Simulation summary

MACE-MPA-0 (machine-learned potential) predicts that Be3CdO4 (Pm) has an enthalpy of formation of -2.25 eV/atom. RPBE predicts that ordered Sn<sub>0.125</sub>Si<sub>0.875</sub>C (#156) (remark: doubtful: it includes the strain energy of another functional's geometry) has an enthalpy of formation of -0.05 eV/atom. r2SCAN gives HfWO<sub>5</sub> (#6) (at 5 GPa) a V/N of 12.4 Å³/atom. PBE+D3(BJ) predicts that rock-salt lutetium monosulfide (#225) (-3% biaxial strain in the (110) plane) has a V/N of 18.0 Å³/atom. Experiment gives unstrained LuS (Fm-3m) a volume of 18.85 Å³/atom (diffraction). PBEsol predicts that B2 MnNi (Pm-3m) has a bulk modulus B of 174 GPa. GW (G0W0 from PBE) gives 4H-SiC (P63mc) (+1% uniaxial strain along [0001]) a computed E<sub>gap</sub> of 3.04 eV. In the lab, unstrained SiC (4H polytype, P63mc) shows a band gap of 3.26 eV. LDA predicts that GePbC2 (P3m1) has an enthalpy of formation of 1.32 eV/atom. GW (G0W0 from PBE) predicts that moschelite (HgI) (I4/mmm) (at 3 GPa) has a computed E<sub>gap</sub> of 1.52 eV. In the lab, HgI (I4/mmm) shows a band gap of 2.37 eV (at 300 K, by optical absorption, on a single crystal).